First-principles data

Calculations on a (010)-cut slab of ZrSi (~8 Å thick) with DFT-PBEsol yield a vacuum work function of 3.60 eV.
With DFT-PBE, we obtain for the V_Ni^0 defect (next to 4 Fe, 4 Ni and 4 Pt) in Ni3Pt3Fe2 (P-4m2, no. 115) (32 atoms/cell) a mean outward NN displacement Δr around the defect of -0.018 Å and a maximum host-atom displacement Δr_max of 0.044 Å.
Calculations on In3NAsSb (P3m1) with DFT (LDA) yield an electronic DOS in a window of about ±0.4 eV centered on the Fermi energy of 0.191 states/eV per atom.
Calculations on the Bi_Ti defect in TiZrO4 (I-4m2, no. 119) (-1% (001) epitaxial strain, dopant fraction 1/5) with PET-OMat-S+D3(BJ) (machine-learned potential) yield an energy of substitution of 6.94 eV.
With rev-vdW-DF2, we obtain for Si3C2Sn (Cm) (remark: doubtful) an electronic DOS in a window of about ±0.4 eV centered on the Fermi energy of 0.115 states/eV per atom.
Calculations on a (111)-cut slab of FeNi3 (about 10 Å thick, with platinum in place of the outermost nickel) with DFT-PBEsol (remark: doubtful) yield a degree of spin polarisation around EF of -52.26 %.
With DFT-PBEsol, we obtain for the (110) surface plane of zinc-blende MgSe (F-43m, no. 216) (10.5 Å slab) an ionization potential of 6.21 eV.
Calculations on the (100) surface of TaWMo (Fmm2) (4.8 Å film) with DFT-PBE yield an electronic DOS in a window of about ±0.2 eV centered on the Fermi energy of 1.387 states/eV per atom.
Calculations on the Ga_Ge defect (site 1 of 2) in SnGe2SeTe2 (Cm, no. 8) (substituted fraction x = 1/8) with DFT-PBEsol yield an energy of substitution of -0.21 eV.
With PBE0@PBE, we obtain for InGaZnO4 (R3m) (under +0.8% of biaxial strain in the (0001) plane (on the ordered crystal's own axes)) a calculated maximum bandgap in the neighbourhood of the Fermi energy of 3.623 eV and a calculated occupied-unoccupied gap of 3.623 eV. In the lab, unstrained InGaZnO4 (R-3m) shows a band gap of 3.27 eV (powder, optical gap).
With DFT-PBEsol, we obtain for the V_P^0 defect in CuPt-ordered Ga2PAs (28 atoms/cell) a mean outward NN displacement Δr around the defect of -0.223 Å and a maximum host-atom displacement Δr_max of 0.739 Å.
Calculations on the (001) surface of CsAlBr4 (Pnma) (10.3 Å film) with DFT-PBE yield an electron affinity χ of 2.66 eV.
Calculations on the Ni_Cu^0 defect in Cu2Ni (I4/mmm, no. 139) (27 atoms/cell) with DFT-PBE yield an electronic DOS in a window of about ±0.4 eV centered on the Fermi energy of 0.835 states/eV per atom.
With DFT-PBE, we obtain for AlGa4P5 (I-4, no. 82) a wavenumber of the lowest-lying optical phonon at the Brillouin zone centre (negative if imaginary) of 112.0 cm-1.
Calculations on a free-standing 2D crystal of ZrTe2 (P-3m1, no. 164) (1 monolayer) with PBE+D3(BJ) yield an electronic DOS in a window of about ±0.2 eV centered on the Fermi energy of 0.335 states/eV per atom.
With DFT (LDA), we obtain for the V_S^0 defect (site 3 of 5) in ZnS (Cm, no. 8) (30-atom host supercell, S-rich regime) (remark: doubtful: it includes the strain energy of another functional's geometry) a formation enthalpy of 4.32 eV.